First-principles data

Compound  Symmetry  System  Theory  Remark  Result  experiment
V-Ni-Ga compound VNiGa  I4mm, #107  neutral vanadium-on-Ni antisite defect, 27-atom cell, μ_i = μ_i(pure element)  PET-OMat-S (machine-learned potential)  -  formation energy 0.97 eV  -
europium cadmium antimonide EuCd₂Sb₂  P-3m1, #164  -  HSE06  doubtful  calculated band gap 0.29 eV  band gap 0.52 eV (4 K, infrared transmission edge)
Ta-W-Ir compound Ta₄W₃Ir  Pmmm, #47  Nb on the Ta site (NbTa) (next to 2 Ir and 6 W), 1 out of 16  r²SCAN  -  substitution energy 0.18 eV  -
cesium aluminum selenide CsAlSe₂  Ama2, #40  (110) face, film 13.8 angstroms in thickness  r²SCAN  -  electron affinity 2.31 eV  -